Calculated properties

## LuOF [R-3m, No. 166]
LAK results
remark: doubtful: it includes the strain energy of another functional's geometry
E_f: -4.21 eV per atom

## Mg2HgZn2Te5 [R3m, No. 160]
revPBE+D3(BJ) results
remark: doubtful: it includes the strain energy of another functional's geometry
E_f: -0.39 eV per atom

## Cs2AgTiF6 [Fm-3m, No. 225]
RPBE results
remark: doubtful: it includes the strain energy of another functional's geometry
E_f: -2.77 eV per atom

## ordered Hf0.5Ti0.5O2 [I41/amd, No. 141]
MACE-MPA-0 (machine-learned potential) results
E_f: -3.27 eV per atom
experimental value: HfTiO4 (orthorhombic alpha-PbO2 type, disordered, Pbcn): formation enthalpy = -2034 kJ/mol (powder, 298 K, oxide-melt solution calorimetry with tabulated oxide enthalpies)

## Cu3TaSeS3 [R3m, No. 160]
DFT-LDA results
remark: doubtful: it includes the strain energy of another functional's geometry
E_f: -0.60 eV per atom

## Zr2PbSi [Pmn21, No. 31]
DFT (PBE) results
E_f: -0.39 eV per atom

## ScZrCu2 [P4/mmm, No. 123]
DFT (PBEsol) results
E_f: -0.19 eV per atom

## L12 AuCu3
r2SCAN meta-GGA results
E_f: -0.04 eV per atom
experimental value: formation enthalpy = -26.8 kJ/mol (L12)

## ordered GeS0.4Te0.6 [Cm, No. 8]
DFT (PBEsol) results
E_f: -0.16 eV per atom

## W3Fe3Ge2 [Pmmm, No. 47]
DFT (PBE) results
E_f: 0.17 eV per atom

## InGaSSe [R3m, No. 160], atomically thin sheet, 1 layer
PBEsol+D3(BJ) results
E_f: -0.43 eV per atom

## KLiTaNbO6 [R3]
r2SCAN meta-GGA results
E_f: -2.80 eV per atom

## Y2AlSc4N7 [C2/m, No. 12]
DFT (PBE) results
E_f: -1.64 eV per atom

## Ge2TeSe, sheet
DFT-LDA results
remark: doubtful: it includes the strain energy of another functional's geometry
E_f: 0.01 eV per atom

## ordered WSe1.5Te0.5 [C2/m, No. 12]
r2SCAN+D3(BJ) results
E_f: -0.47 eV per atom

## ScVSn2 [Pmn21, No. 31]
DFT (PBEsol) results
E_f: -0.17 eV per atom